Calculated properties

HfP₂Sc in P4/mmm; DFT-r2SCAN; 300 K lattice-scattering resistivity in the basal plane 18.21 μΩ cm; phonon contribution to the c-axis resistivity at 300 K 14.46 μΩ cm; λep 0.373; electron mean free path λ (300 K) 8.434 nm
CdMg₂PtSr in I4mm; DFT-r2SCAN; 300 K lattice-scattering resistivity in the basal plane 14.92 μΩ cm; phonon contribution to the c-axis resistivity at 300 K 13.95 μΩ cm; λep 0.324; electron mean free path λ (300 K) 10.82 nm
MoB2 in I41/amd, on the lattice of TaB2; DFT-PBEsol (remark: doubtful); 300 K lattice-scattering resistivity in the basal plane 57.45 μΩ cm; phonon contribution to the c-axis resistivity at 300 K 109.2 μΩ cm; λep 2.775; electron mean free path λ (300 K) 1.085 nm; vs experiment: unstrained MoB2 (hexagonal, P6/mmm): resistivity 45 μΩ cm; unstrained MoB2 (phase not stated): resistivity 45 μΩ cm (293 K)
ZrHfIr6 in P4/mmm; DFT-r2SCAN; 300 K lattice-scattering resistivity in the basal plane 10.59 μΩ cm; phonon contribution to the c-axis resistivity at 300 K 10.39 μΩ cm; λep 0.326; electron mean free path λ (300 K) 10.19 nm
Mo₂N₃Ta in R32; DFT-r2SCAN; 300 K lattice-scattering resistivity in the basal plane 36.64 μΩ cm; phonon contribution to the c-axis resistivity at 300 K 27.68 μΩ cm; λep 1.134; electron mean free path λ (300 K) 2.430 nm
PdSnZr in P6₃mc; DFT-r2SCAN (remark: doubtful); 300 K lattice-scattering resistivity in the basal plane 40.30 μΩ cm; phonon contribution to the c-axis resistivity at 300 K 102.8 μΩ cm; λep 0.172; electron mean free path λ (300 K) 24.53 nm
InPd₂Zr in P6₃/mmc; DFT-r2SCAN; 300 K lattice-scattering resistivity in the basal plane 22.18 μΩ cm; phonon contribution to the c-axis resistivity at 300 K 31.11 μΩ cm; λep 0.427; electron mean free path λ (300 K) 5.352 nm; vs experiment: InPd2Zr (Fm-3m): electron–phonon coupling constant 0.55 (polycrystal, by McMillan's formula, inverted McMillan formula from Tc and the Debye temperature)
NZr₃ in R3̄c; DFT-r2SCAN; 300 K lattice-scattering resistivity in the basal plane 82.01 μΩ cm; phonon contribution to the c-axis resistivity at 300 K 49.54 μΩ cm; λep 0.568; electron mean free path λ (300 K) 2.571 nm
NiAs-type PtSn in P6₃/mmc; DFT-PBEsol; 300 K lattice-scattering resistivity in the basal plane 6.150 μΩ cm; phonon contribution to the c-axis resistivity at 300 K 14.09 μΩ cm; λep 0.350; electron mean free path λ (300 K) 14.25 nm
Mo₄Ta₃ in R3m; DFT-r2SCAN; 300 K lattice-scattering resistivity in the basal plane 6.105 μΩ cm; phonon contribution to the c-axis resistivity at 300 K 6.881 μΩ cm; λep 0.231; electron mean free path λ (300 K) 16.12 nm
CaS₂Sc in R3̄m; DFT-r2SCAN; 300 K lattice-scattering resistivity in the basal plane 21.90 μΩ cm; phonon contribution to the c-axis resistivity at 300 K 29.91 μΩ cm; λep 0.310; electron mean free path λ (300 K) 6.819 nm
Au₂CNV₄ in P3̄m1; DFT-r2SCAN; 300 K lattice-scattering resistivity in the basal plane 30.99 μΩ cm; phonon contribution to the c-axis resistivity at 300 K 26.21 μΩ cm; λep 0.398; electron mean free path λ (300 K) 4.761 nm
AsSiTa in P4/nmm; DFT-PBEsol; 300 K lattice-scattering resistivity in the basal plane 39.79 μΩ cm; phonon contribution to the c-axis resistivity at 300 K 33.55 μΩ cm; λep 0.234; electron mean free path λ (300 K) 9.144 nm; vs experiment: AsSiTa (P4/nmm): resistivity 310 μΩ cm (nanostructure, 620 nm, in the basal plane, 300 K, four-terminal resistance), resistivity 398 μΩ cm (nanostructure, 725 nm, 300 K, four-terminal resistance)
CaLa₂Se₃ in P3̄m1; DFT-r2SCAN; 300 K lattice-scattering resistivity in the basal plane 35.28 μΩ cm; phonon contribution to the c-axis resistivity at 300 K 173.0 μΩ cm; λep 0.342; electron mean free path λ (300 K) 5.771 nm
Al₂Ru₄TiW in P4/mmm; DFT-r2SCAN (remark: doubtful); 300 K lattice-scattering resistivity in the basal plane 32.03 μΩ cm; phonon contribution to the c-axis resistivity at 300 K 27.27 μΩ cm; λep 0.073; electron mean free path λ (300 K) 30.52 nm
V2Pd in P4/nmm; DFT-r2SCAN; 300 K lattice-scattering resistivity in the basal plane 18.68 μΩ cm; phonon contribution to the c-axis resistivity at 300 K 66.75 μΩ cm; λep 0.580; electron mean free path λ (300 K) 4.873 nm
Cu₂In₂NiPdZr₂ in P4̄m2; DFT-r2SCAN; 300 K lattice-scattering resistivity in the basal plane 29.29 μΩ cm; phonon contribution to the c-axis resistivity at 300 K 32.38 μΩ cm; λep 0.305; electron mean free path λ (300 K) 6.750 nm
TiNb2AlC2 in P63/mmc; DFT-r2SCAN; 300 K lattice-scattering resistivity in the basal plane 15.78 μΩ cm; phonon contribution to the c-axis resistivity at 300 K 60.25 μΩ cm; λep 0.275; electron mean free path λ (300 K) 9.544 nm
AuSb in I4/mmm; DFT-PBEsol; 300 K lattice-scattering resistivity in the basal plane 11.48 μΩ cm; phonon contribution to the c-axis resistivity at 300 K 10.71 μΩ cm; λep 0.829; electron mean free path λ (300 K) 6.879 nm
ordered MoAs₀.₄P₀.₆ in P6̄m2; DFT-r2SCAN; 300 K lattice-scattering resistivity in the basal plane 15.05 μΩ cm; phonon contribution to the c-axis resistivity at 300 K 11.55 μΩ cm; λep 0.290; electron mean free path λ (300 K) 8.850 nm
AlB₄Sc in P6/mmm, periodic 2/2 multilayer; DFT-PBEsol; 300 K lattice-scattering resistivity in the basal plane 7.944 μΩ cm; phonon contribution to the c-axis resistivity at 300 K 10.27 μΩ cm; λep 0.271; electron mean free path λ (300 K) 17.22 nm
TiB in I41/amd; DFT-r2SCAN; 300 K lattice-scattering resistivity in the basal plane 16.15 μΩ cm; phonon contribution to the c-axis resistivity at 300 K 42.28 μΩ cm; λep 0.268; electron mean free path λ (300 K) 6.819 nm; vs experiment: TiB (Pnma): resistivity 40 μΩ cm (293 K); TiB (rhombic, Pnma): resistivity 40 μΩ cm
Ti2Ru4AgAl3 in P4mm; DFT-r2SCAN; 300 K lattice-scattering resistivity in the basal plane 14.44 μΩ cm; phonon contribution to the c-axis resistivity at 300 K 79.63 μΩ cm; λep 0.300; electron mean free path λ (300 K) 10.92 nm
Ir₃Ta in P6₃/mmc, constrained to the TaNi₃ lattice; DFT-PBEsol; 300 K lattice-scattering resistivity in the basal plane 4.331 μΩ cm; phonon contribution to the c-axis resistivity at 300 K 3.276 μΩ cm; λep 0.148; electron mean free path λ (300 K) 32.97 nm
PtSbSr in P6̄m2; DFT-r2SCAN (remark: doubtful: two programs disagree under PBEsol); 300 K lattice-scattering resistivity in the basal plane 18.66 μΩ cm; phonon contribution to the c-axis resistivity at 300 K 106.1 μΩ cm; λep 0.529
Al₃IrRu₄Ti₂ in P4mm; DFT-r2SCAN; 300 K lattice-scattering resistivity in the basal plane 13.15 μΩ cm; phonon contribution to the c-axis resistivity at 300 K 21.79 μΩ cm; λep 0.366; electron mean free path λ (300 K) 9.778 nm
As₂C₂HfTa₃ in P3m1; DFT-r2SCAN; 300 K lattice-scattering resistivity in the basal plane 21.75 μΩ cm; phonon contribution to the c-axis resistivity at 300 K 19.70 μΩ cm; λep 0.346; electron mean free path λ (300 K) 9.337 nm
V6CN2 in P312, on the lattice of Ta6CN2; DFT-r2SCAN (remark: doubtful); 300 K lattice-scattering resistivity in the basal plane 266.6 μΩ cm; phonon contribution to the c-axis resistivity at 300 K 128.0 μΩ cm; λep 1.219; electron mean free path λ (300 K) 0.903 nm
PRhTi in P6̄2m; DFT-r2SCAN (remark: doubtful); 300 K lattice-scattering resistivity in the basal plane 181.5 μΩ cm; phonon contribution to the c-axis resistivity at 300 K 115.5 μΩ cm; λep 0.500; electron mean free path λ (300 K) 2.481 nm
ordered Ca₀.₅Sr₁.₅Zn in P4mm; DFT-r2SCAN; 300 K lattice-scattering resistivity in the basal plane 27.61 μΩ cm; phonon contribution to the c-axis resistivity at 300 K 25.54 μΩ cm; λep 0.284; electron mean free path λ (300 K) 8.259 nm
LaAg2Al3 in P6/mmm, on the lattice of LaPd2Al3; DFT-PBEsol; 300 K lattice-scattering resistivity in the basal plane 16.07 μΩ cm; phonon contribution to the c-axis resistivity at 300 K 16.81 μΩ cm; λep 0.279; electron mean free path λ (300 K) 12.78 nm
CGaNb₂ in R3̄m; DFT-r2SCAN; 300 K lattice-scattering resistivity in the basal plane 32.71 μΩ cm; phonon contribution to the c-axis resistivity at 300 K 34.89 μΩ cm; λep 0.786; electron mean free path λ (300 K) 4.124 nm